Computed values

HSE06 predicts that LaFeSe3 (Pnma) has a computed energy band gap of 0.00 eV.

PBEsol gives hexagonal chromium heminitride (-2.4% uniaxial strain along [0001]) a mean atomic volume of 9.3 Å³/atom. In experiments on unstrained Cr2N (P-31m), the volume is 9.97 Å³/atom (diffraction).

revM11 gives Rb3TaSeTe3 (R3m) a computed energy band gap of 6.38 eV.

r²SCAN predicts that TaMo3 (Immm) (+2% uniaxial strain along [001]) has an electronic DOS in a window of about ±0.2 eV centered on the Fermi energy of 0.450 states/eV per atom, a ⟨vF⟩ of 7.615 10⁵ m/s, an E_strained − E_unstrained of 5.434 meV atom⁻¹ and a uniaxial stress (tension positive) of 5.253 GPa.